| Formula | Symmetry | Case | Functional | Remark | Result | experimental value |
|---|---|---|---|---|---|---|
| MgAg2GeSe4 | I-4 | - | LDA | - | calculated smallest direct gap 0.381 eV | - |
| tetragonal CdZn2S3 | I-4m2, #119 | - | WC | - | calculated smallest direct gap 1.450 eV | - |
| tetragonal ordered MgS0.8Te0.2 | I-4m2, #119 | - | PBE0-1/3 | - | calculated smallest direct gap 4.055 eV; arithmetic mean of the Voigt and Reuss shear moduli 18.84 GPa; VRH Young's modulus 50.75 GPa; c11 89.14 GPa; c12 31.59 GPa; c13 48.29 GPa | - |
| rhombohedral ordered ZnS0.5Se0.5 | R3m, #160 | -1% (0001) biaxial strain | DD-RSH-CAM | - | calculated smallest direct gap 3.092 eV | - |
| TiSi2C3 | I-4m2 | +1.5% uniaxial strain along [001] | HSE06 | - | calculated smallest direct gap 1.703 eV | - |
| trigonal ordered MgPb2Se2.5Te0.5 | P3m1, #156 | - | r²SCAN | - | calculated smallest direct gap 1.579 eV | - |
| trigonal LaYCu2S4 | P-3m1, #164 | +1.5% (11-20) biaxial strain | HSE06 | - | calculated smallest direct gap 3.253 eV | - |
| orthorhombic ordered InP0.25Sb0.75 | Amm2, #38 | in the Ga4PSb3 lattice | HSE06 | doubtful: the cells may differ in a second way, such as a distortion that only some of them made, so their differences needn't come from the stated change | calculated smallest direct gap 0.686 eV | - |
| orthorhombic ordered Ga0.75Al0.25P0.25As0.75 | Amm2, #38 | +0.75% (001) biaxial strain | HSE06 | - | calculated smallest direct gap 1.645 eV; E_strain 0.994 meV/atom; average in-plane stress (tensile positive) 0.944 GPa | - |
| rhombohedral K2TlAsBr6 | R3, #146 | - | DSH | - | calculated smallest direct gap 3.018 eV | - |
| orthorhombic BiCuHfS4 | Imma, #74 | - | HSE06 | - | calculated smallest direct gap 1.345 eV | - |
| trigonal ordered K0.5Na0.5CuSe | P-3m1, #164 | under biaxial strain of -3% in the (0001) plane, other dimensions fixed | HSE06 | - | calculated smallest direct gap 1.310 eV; E_strain 20.80 meV/atom; average in-plane stress (tensile positive) -5.392 GPa | - |
| monoclinic Rb2CaCd2Te4 | C2/m, #12 | - | HSE06 | - | calculated smallest direct gap 2.183 eV; mh* (harmonic average over directions) 0.546 m0 | - |
| trigonal HfSn2O6 | P-31m, #162 | - | LC-ωPBE | - | calculated smallest direct gap 10.66 eV | - |
| orthorhombic GaAl2N3 | Imm2, #44 | uniaxial [001] strain of +1.5% | HSE06 | - | calculated smallest direct gap 4.531 eV | GaAl2N3 (alloy, P63mc): band gap = 4.87 eV (film, optical transmittance and reflectance) |
| tetragonal LaYV2O8 | I-4m2, #119 | under 3 GPa pressure | TM | - | calculated smallest direct gap 3.059 eV | - |
| tetragonal ordered Hg0.6Zn0.4Te | I-4m2, #119 | uniaxial [001] strain of -1.2% | LDA | doubtful: the gap is so narrow that the bands may be crossed or inverted | calculated smallest direct gap 0.043 eV | - |
| orthorhombic Li2SrSnTe2Se2 | Fmm2, #42 | - | N12-SX | - | calculated smallest direct gap 1.749 eV | - |
| rhombohedral Ga4BAs5 | R3m, #160 | uniaxial [11-20] strain of +0.5% | HSE06 | - | calculated smallest direct gap 0.603 eV; E_strain 0.214 meV/atom; σ (uniaxial, tension positive) 0.651 GPa | - |
| Au2SbAsS4 | P1 | -3% biaxial strain in the (010) plane, other dimensions held | HSEsol | - | calculated smallest direct gap 2.086 eV | - |
| beta-PbO2 | P42/mnm | - | HSE12s | - | calculated smallest direct gap 1.022 eV | - |
| monoclinic BiBr3 | C2/m, #12 | - | HISS | - | calculated smallest direct gap 3.742 eV | - |
| ferroelectric LiNbO3 | R3c | - | HSE06 | - | calculated smallest direct gap 5.111 eV | smallest direct gap = 4.0 eV (single crystal, 298 K, direct transition) |
| monoclinic ordered Mg0.25Cd0.5Hg0.25Te | Pm, #6 | under 4 GPa pressure | PBE0 | - | calculated smallest direct gap 2.186 eV | - |
| monoclinic SrInClBr2 | P21/m, #11 | -2.4% (001) biaxial strain | HSE12s | - | calculated smallest direct gap 3.588 eV | - |
| monoclinic Pb3CdTe4 | C2/m, #12 | - | r²SCAN | - | calculated smallest direct gap 1.339 eV | - |
| InGaZnO4 | R3m | +2% uniaxial strain along [0001] | HSE06 | - | calculated smallest direct gap 2.918 eV | unstrained InGaZnO4 (R-3m): band gap = 3.27 eV (powder, optical gap) |
| RbNaMg2As2 | P4mm | - | SCAN | - | calculated smallest direct gap 1.299 eV | - |
| monoclinic Sn3Te2I2 | C2/m, #12 | - | rev-vdW-DF2 | - | calculated smallest direct gap 0.649 eV | - |
| CaMgSn2O6 | Imm2 | - | HSEsol+SOC | - | calculated smallest direct gap 3.565 eV | - |
| tetragonal K2HgSnSe4 | I-42m, #121 | +1.5% (001) biaxial strain | r²SCAN | - | calculated smallest direct gap 2.013 eV | - |
| rhombohedral ordered Ga0.4Sc0.6N | R3m, #160 | - | HSE06 | - | calculated smallest direct gap 3.343 eV | - |